Calculated properties

r²SCAN+D3(BJ)-ATM predicts that C2H8FN4O4P (Cc, #9) (at a pressure of 3 GPa) has a V/N of 8.1 Å³ per atom. Experimentally, C2H8FN4O4P (Cc) at ambient pressure has a volume of 9.40 Å³/atom (120 K, diffraction).